First-principles data

When Cs1 O5 Tc1 V1 (space group P21/m, #11) is calculated with r2SCAN+U, the total magnetic moment per atom is 0.0 μB/atom.
When Cu1 Fe1 S2 (space group I-42d, #122) is calculated with HSE06 hybrid DFT, the E_g^HSE06 is 1.58 eV. When it is measured, the band gap is 0.53 eV.
When B2 Cd1 F2 O3 (space group P31m, #157) is calculated with HSE06 hybrid DFT, the calculated direct band gap is 5.00 eV.
We ran GGA-PBE on zinc-blende InAs and found that its ρ_calc is 5.32 g/cm^3, its signed distance to the hull of all other phases (positive above) is -203 meV per atom, its E_coh is 2.88 eV/atom and its total density of states (TDOS) at E_F is 0.004 per eV per atom. In the lab, InAs (F-43m) shows a density of 5.667 g/cm³ (zincblende) and a cohesive energy of 3.1 eV per atom (298 K).
When La2 Na1 O6 Ru1 (space group P21/c, #14) is calculated with r2SCAN meta-GGA, the average volume per atom is 13 Å³/atom. Measurements on La2 Na1 O6 Ru1 (P21/c) find a volume of 13.24 Å³/atom (diffraction).
When Ba2 Eu2 O1 Sb2 (space group I4/mmm, #139) is calculated with r2SCAN+U, the E(trivalent) − E(divalent) is 1.26 eV per ion and the volume contraction on going from the divalent to the trivalent state is 6.0 %.
When K2 S3 Zr1 (space group P21/m, #11) is calculated with rev-vdW-DF2, the ΔE for S(s) release is 2.47 eV/atom and the mass fraction released as S in the first step is 6.0 %.
When Ba1 Fe2 Na1 O6 (space group Fm-3m, #225) is calculated with r2SCAN meta-GGA, the ρ_calc is 5.42 g/cm^3, the signed distance to the hull of all other phases (positive above) is 136 meV per atom, the E_coh is 4.69 eV/atom and the total density of states (TDOS) at E_F is 0.31 per eV per atom.
We ran r2SCAN+rVV10 on Ga1 O4 Ta1 (space group P21, #4) and found that its calculated band gap is 3.6 eV. As measured, Ga1 O4 Ta1 (P2/c) has a band gap of 4.61 eV (powder, diffuse reflectance).
We ran HSE06 hybrid DFT on Bi1 Li1 O3 (space group R3c, #161) and found that its calculated band gap is 1.8 eV. As measured, Bi1 Li1 O3 (Pccn) has an optical gap of 1.7 eV (diffuse reflectance).
We ran r2SCAN meta-GGA on Ac1 La1 Mo2 N6 (space group R3, #146) and found that its average volume per atom is 13 Å³/atom.
We ran r2SCAN meta-GGA on Ti2Mn3Ge3O (space group P63/mcm) and found that its maximum local magnetic moment is 3.66 Bohr magnetons, its J_s is 0.95 T, its unsigned degree of spin polarisation at E_F is 0.0 % and its energy gain of the FM state over the most stable alternative spin configuration is 50 meV per magnetic atom.
We ran r2SCAN meta-GGA on Ba1 La2 O6 Th1 (space group P-3m1, #164) and found that its average volume per atom is 17 Å³/atom.
We ran r2SCAN meta-GGA on Ba1 Cd1 Pb1 (space group P63/mmc, #194) and found that its E_form is -0.6 eV/atom.
We ran r2SCAN meta-GGA on ordered Cs1.5Rb1.5YF6 (space group R3, #146) and found that its calculated band gap is 6.8 eV.
We ran r2SCAN meta-GGA on Fe2 Li11 N7 (space group C2, #5) and found that its E_form is -0.4 eV/atom.
We ran HSEsol on Ag1 Na1 Te1 (space group P4/nmm, #129) and found that its calculated band gap is 1.2 eV.
We ran r2SCAN meta-GGA on Ba2AuSb (space group Fm-3m) and found that its ρ_calc is 6.97 g/cm^3, its signed distance to the hull of all other phases (positive above) is 3 meV per atom and its E_coh is 3.63 eV/atom.
When Co2 Fe1 Ir2 (space group R-3m, #166) is calculated with r2SCAN meta-GGA, the maximum local magnetic moment is 2.99 Bohr magnetons, the J_s is 0.16 T, the unsigned degree of spin polarisation at E_F is 20 % and the energy gain of the FM state over the most stable alternative spin configuration is -31.9 meV per magnetic atom.
When Al2CrSe4 (space group I-4) is calculated with r2SCAN meta-GGA, the average volume per atom is 25 Å³/atom.
We ran GGA-PBE on Fe2 Hf3 O13 Ta2 (space group P1, #1) and found that its E_form is -2.7 eV/atom.
We ran HSE06 hybrid DFT on Ga1 In1 Mg1 Te4 (space group I-4, #82) and found that its calculated direct band gap is 2.15 eV.
When As2 N10 U7 (space group P-3m1, #164) is calculated with r2SCAN meta-GGA, the E_form is -1.6 eV/atom.
We ran GGA-PBE on Cs5 Gd1 Se4 (space group Pmmn, #59) and found that its maximum local magnetic moment is 6.93 Bohr magnetons, its J_s is 0.16 T and its energy gain of the FM state over the most stable alternative spin configuration is 0.0 meV per magnetic atom.